Simulation summary

When Cs₂Cu₃ZrF₁₂ (space group R3̄m) is calculated with r2SCAN, the mean atomic volume is 16.8 Å^3/atom. In the lab, Cs2Cu3ZrF12 (R-3m) shows a volume of 16.79 Å³/atom (292 K, diffraction).